formula & symmetry & system & functional & remark & result & experiment \\
\hline
monoclinic C$_6$H$_8$As$_2$ & #14 & - & HSE06+D3 & - & computed band gap 1.83 eV & - \\
monoclinic YInCl$_6$ & #12 & - & DFT-LDA & doubtful: it includes the strain energy of another functional's geometry & energy relative to the C2 order -5.089 meV/atom & - \\
monoclinic BaAs$_2$O$_6$ & #15 & uniaxial strain ε = -0.75% along [001] & HSE & - & computed smallest direct gap 5.057 eV; energy relative to the unstrained cell 0.412 meV/atom; uniaxial stress, positive in tension -1.105 GPa & - \\
CsTaF6 & R-3m & - & GGA-PBEsol & - & volume 19.5 Å³/atom & - \\
orthorhombic Ta$_2$Au & #69 & - & RPA@r²SCAN & - & formation energy -0.09 eV/atom & - \\
triclinic C$_{12}$H$_{16}$Cl$_4$N$_2$O$_6$Pt & #2 & under 2 GPa pressure & HSE06+D3(BJ) & - & electron effective mass 1.92 m_e & - \\
Ti6IrPd & Pm-3 & - & GGA-PBEsol & - & formation energy -0.48 eV/atom & - \\
rhombohedral Pb$_2$Hg$_2$SSe$_3$ & #160 & - & SG4 & - & computed band gap 0.17 eV & - \\
WReSeS$_3$ & - & free-standing 2D crystal, ε = +2% along the shortest lattice translation, zero transverse strain & r²SCAN & - & mean distance to the nearest neighbour 2.408 Å; height between the outermost atoms 3.220 Å; shortest distance from Re to its first shell of neighbours 2.363 Å; longest distance from Re to its first shell of neighbours 2.537 Å & - \\
ZrV3Co4Ge4 & Pm & - & r²SCAN & - & mean distance from the Zr site to its 15 nearest neighbours 2.899 Å & - \\
hexagonal FePtSi & #194 & - & PET-OMat-S (machine-learned potential) & - & lowest optical phonon at the zone centre (negative if imaginary) -41.82 cm⁻¹ & - \\
tetragonal Ba$_2$Au$_6$SiGe & #99 & under 8 GPa pressure & SCAN & doubtful: the k-mesh, or the interpolation on it, may be too coarse & density of states within about 0.2 eV of the Fermi level 0.399 states/eV per atom & - \\
tetragonal Pu$_2$SOBr$_2$ & #115 & - & LDA+U & - & magnetic moment 1.67 μB/atom & - \\
tetragonal LaCuCoP$_2$ & #119 & - & DFT-LDA & - & density of states within about 0.2 eV of the Fermi level 0.520 states/eV per atom & - \\
Ti2CrMo & P4/mmm & - & r²SCAN+rVV10 & - & density of states within about 0.2 eV of the Fermi level 0.907 states/eV per atom; mean Fermi velocity 3.718 10⁵ m/s; spin polarisation near the Fermi level -15.97 %; largest spin moment on one atom 2.817 μB & - \\
Li3Zn & Fm-3m & - & GW (G0W0@PBEsol) & - & computed band gap 0.00 eV & - \\
cubic Fe$_2$TiO$_4$ & #227 & - & r²SCAN+rVV10 & - & magnetic moment 1.14 μB/atom & saturation moment per atom = 0.029 μB (ulvöspinel, in a saturating field, approximate; weak net moment of a nominal antiferromagnet) \\
rhombohedral Al$_4$BN$_4$As & #160 & under 1 GPa pressure & r²SCAN & - & density of states within about 0.2 eV of the Fermi level 0.073 states/eV per atom & - \\
monoclinic C$_5$H$_{13}$Cl$_3$N$_2$Zn & #4 & - & HSE06+D3 & - & computed band gap 6.64 eV & - \\
rhombohedral IrNi$_2$Si$_4$ & #166 & - & DFT-LDA & - & formation energy -0.50 eV/atom & - \\
tetragonal CrN & #139 & uniaxial strain ε = -2% along [100] & GGA-PBEsol & - & magnetic moment 0.00 μB/atom & - \\
Cd5Hg2STe6 & Cm & +1.2% biaxial strain in the (001) plane & PET-MAD-S 1.6+D3(BJ) (machine-learned potential) & - & volume 33.4 Å³/atom & - \\
BaSrAu2S2Br2 & P4mm & - & rVV10 & - & density of states within about 0.2 eV of the Fermi level 0.444 states/eV per atom & - \\
orthorhombic AgAu$_3$In$_4$O$_8$ & #44 & - & r²SCAN & - & computed smallest direct gap 0.253 eV & - \\
monoclinic Al$_4$InGaP$_4$As$_2$ & #8 & uniaxial strain ε = +3% along [001] & r²SCAN & - & electron effective mass 0.35 m_e & - \\
InNi2Al & P4/mmm & - & GGA-PBEsol & - & lowest optical phonon at the zone centre (negative if imaginary) 124.0 cm⁻¹ & - \\
monoclinic Zr$_4$Pt$_4$SnGeSi$_2$ & #6 & uniaxial strain ε = +2.4% along [001] & GGA-PBEsol & doubtful & electron effective mass 1.08 m_e & - \\
D019 Fe3Ge & P63/mmc & -3.6% biaxial strain in the (0001) plane, other dimensions held & MS2 & - & density of states within about 0.2 eV of the Fermi level 0.530 states/eV per atom; spin polarisation near the Fermi level -4.77 %; largest spin moment on one atom 2.148 μB; energy relative to the unstrained cell 51.70 meV/atom; mean in-plane stress, positive in tension -22.03 GPa & unstrained Fe3Ge (hexagonal kagome, Mn3Sn type, P63/mmc): ordered moment = 2 μB (for Fe) \\
triclinic C$_5$H$_6$N$_2$O$_4$ & #2 & under 3 GPa pressure & HSE06+D3 & - & lattice constant a 3.393 Å; lattice constant b 9.539 Å; lattice constant c 9.762 Å; density 1.869 g/cm³; mean distance to the nearest neighbour 1.103 Å; shortest distance from C to its first shell of neighbours 1.072 Å & - \\
orthorhombic La$_3$Pd$_4$Hg$_4$ & #71 & - & HSE & - & computed band gap 0.00 eV & - \\
hexagonal YZnPb & #194 & (11$\bar{2}$0) plane strained biaxially by -2.25%, remaining dimensions unchanged & r²SCAN & - & density of states within about 0.4 eV of the Fermi level 0.165 states/eV per atom; energy relative to the unstrained cell 12.24 meV/atom; mean in-plane stress, positive in tension -3.798 GPa & - \\
tetragonal IrCuHgGa & #119 & - & PET-MAD-S 1.6 (machine-learned potential) & doubtful: it relaxed to a cell whose proportions differ from the given one's by over 8% & formation energy 0.07 eV/atom & - \\